Computed values

tetragonal PbTiO<sub>3</sub> in P4mm
functional: SevenNet-l3i5+D3(BJ) (machine-learned potential)
mean atomic volume: 12.9 Å3/atom
experimental value: volume = 12.66 Å³/atom (90 K, diffraction)

RbNaMgO<sub>2</sub> in C2/c
functional: r2SCAN meta-GGA
CBM effective mass: 0.37 m_0

ZrRh<sub>2</sub>Cu in P4/mmm
functional: HSE06 hybrid DFT
compression modulus: 198 GPa

LaPtIn<sub>3</sub> in I4mm
functional: HSE06 hybrid DFT
compression modulus: 76 GPa

Ag<sub>3</sub>TaSSe<sub>3</sub> in R3m, -2.25% biaxial strain in the (0001) plane, other dimensions held
functional: DFT (PBEsol)
remark: without LO-TO splitting
maximum zone-center phonon frequency (no LO-TO splitting): 377 1/cm

tetragonal BaMoO<sub>4</sub>, -1.5% biaxial strain in the (001) plane
functional: DFT (PBEsol)
remark: without LO-TO splitting
maximum zone-center phonon frequency (no LO-TO splitting): 898 1/cm
experimental value: unstrained BaMoO4 (I41/a): highest zone-centre phonon = 892 cm⁻¹ (spontaneous Raman)

Nb<sub>3</sub>In in P4/mmm
functional: r2SCAN-L
DOS within ~0.4 eV of E<sub>F</sub>: 0.675 states/eV per atom

Au3In in Pmmn, +1.5% biaxial strain in the (001) plane, other dimensions held
functional: DFT (PBEsol)
DOS within ~0.2 eV of E<sub>F</sub>: 0.321 states/eV per atom
average in-plane stress (σ<sub>xx</sub> + σ<sub>yy</sub>)/2 (tensile > 0): 4.234 GPa

ZnGeO<sub>3</sub> in C2/m
functional: HSE06 hybrid DFT
calculated energy band gap: 3.47 eV

Ba<sub>2</sub>GeAl in R3m
functional: HSE06 hybrid DFT
lowest Γ-point phonon frequency excluding acoustic modes (imaginary reported as negative): 62.02 1/cm

Mg<sub>3</sub>AsCl<sub>3</sub> in Pm-3m
functional: r2SCAN meta-GGA
mean atomic volume: 20.9 Å3/atom

Cs<sub>2</sub>HfBr<sub>4</sub>I<sub>2</sub> in I4/mmm
functional: DFT (PBEsol)
hole effective mass (harmonic mean over directions): 0.953 m_0
Voigt–Reuss–Hill shear modulus: 6.00 GPa
E<sub>VRH</sub>: 15.16 GPa
maximum zone-centre phonon frequency ω<sub>max</sub> of the modelled cell: 194.3 1/cm
ν<sub>H</sub>: 0.263
isotropic aggregate V<sub>P</sub>: 1.937 km s⁻¹

As2Te2Se in P21/m
functional: PET-OMat-S (machine-learned potential)
remark: without LO-TO splitting
maximum zone-center phonon frequency (no LO-TO splitting): 224 1/cm

TlRbSe in F-43m
functional: DFT (PBEsol)
remark: without LO-TO splitting
maximum zone-center phonon frequency (no LO-TO splitting): 105 1/cm

MnWF<sub>6</sub> in R-3
functional: PBEsol+SOC
maximum local spin moment: 4.481 μB
maximum absolute site-resolved orbital moment m<sub>orb</sub>: 0.653 μB

SrCu<sub>2</sub> in P6/mmm
functional: SevenNet-0 (machine-learned potential)
mean atomic volume: 22.4 Å3/atom

Pd<sub>5</sub>In in R32
functional: HSE06 hybrid DFT
mean atomic volume: 15.7 Å3/atom

Mn2CdHgS3Se in Pm
functional: DFT (PBEsol)
remark: not the ground state
CBM effective mass: 0.07 m_0

CaIrRuGe<sub>2</sub> in I-4m2
functional: PET-OMat-S (machine-learned potential)
remark: without LO-TO splitting
maximum zone-center phonon frequency (no LO-TO splitting): 266 1/cm

Al<sub>4</sub>SeS<sub>3</sub>H<sub>4</sub> in P1
functional: rVV10
Voigt–Reuss–Hill shear modulus: 12.11 GPa
E<sub>VRH</sub>: 29.95 GPa
ν<sub>H</sub>: 0.236

PtNi<sub>2</sub>Ge<sub>3</sub> in P4/mmm
functional: HSEsol
remark: without LO-TO splitting
maximum zone-center phonon frequency (no LO-TO splitting): 204 1/cm

ZnLi3 in Pm-3m
functional: RPA@r2SCAN
formation enthalpy: -0.05 eV per atom

zinc-blende BeSe in F-43m, +1.2% biaxial strain in the (111) plane
functional: r2SCAN meta-GGA
lattice constant a: 5.201 angstrom
density ρ: 4.155 g/cm^3
average distance from each atom to its closest neighbor: 2.237 angstrom
distance from selenium to the closest atom in its first coordination shell: 2.237 angstrom
first-shell Se bond distance (max.): 2.257 angstrom
ε<sub>⊥</sub> (normal to the (111) plane): -0.452 %
experimental value: unstrained BeSe (sphalerite, F-43m): a = 5.139 Å (298 K), density = 4.315 g/cm³

ZrNi<sub>2</sub>Si<sub>2</sub> in I4/mmm
functional: r2SCAN meta-GGA
DOS within ~0.2 eV of E<sub>F</sub>: 0.546 states/eV per atom

Ca<sub>2</sub>BiSbO<sub>6</sub> in R-3, on the lattice of Ba2BiSbO6
functional: HSE06 hybrid DFT
remark: without LO-TO splitting
maximum zone-center phonon frequency (no LO-TO splitting): 601 1/cm

Cu<sub>2</sub>Ge in Fm-3m
functional: r2SCAN meta-GGA
density ρ: 7.461 g/cm^3
average distance from each atom to its closest neighbor: 2.435 angstrom
lattice constant a: 5.623 angstrom
Cu-site bond length averaged over the 4 nearest neighbours: 2.435 angstrom

Hf2CSb in P63/mmc
functional: HISS
remark: without LO-TO splitting
maximum zone-center phonon frequency (no LO-TO splitting): 586 1/cm

Ba<sub>2</sub>Sc<sub>2</sub>Ag<sub>2</sub>S<sub>4</sub>TeSe in Amm2
functional: HSE06 hybrid DFT
remark: doubtful: it includes the strain energy of another functional's geometry
energy relative to the composition-weighted average of BaScAgS<sub>2</sub>Se and BaScAgS<sub>2</sub>Te in their Cmcm forms: 7.484 meV atom⁻¹

SrCaNI in P-3m1, -1.5% biaxial strain in the (0001) plane, other dimensions held
functional: MACE-MPA-0+D3(BJ) (machine-learned potential)
E(ε) − E(0): 4.941 meV atom⁻¹
average in-plane stress (σ<sub>xx</sub> + σ<sub>yy</sub>)/2 (tensile > 0): -2.255 GPa

LiCa<sub>2</sub>Mg<sub>3</sub>Au<sub>6</sub> in Cmmm
functional: DFT (PBEsol)
remark: doubtful: it relaxed to a cell whose proportions differ from the given one's by over 8%
DOS within ~0.4 eV of E<sub>F</sub>: 0.339 states/eV per atom
maximum zone-centre phonon frequency ω<sub>max</sub> of the modelled cell: 287.7 1/cm
energy relative to the composition-weighted average of CaMgAu<sub>2</sub> and LiMgAu<sub>2</sub> in their P4/mmm forms: 20.70 meV atom⁻¹

Mn<sub>3</sub>CuN in P-4m2
functional: HSE12s
mean atomic volume: 14.0 Å3/atom

ReFe2Ni in P4/mmm, at 2.5 GPa
functional: DFT (PBEsol)
remark: doubtful: it relaxed to a cell whose proportions differ from the given one's by over 8%
mean atomic volume: 11.1 Å3/atom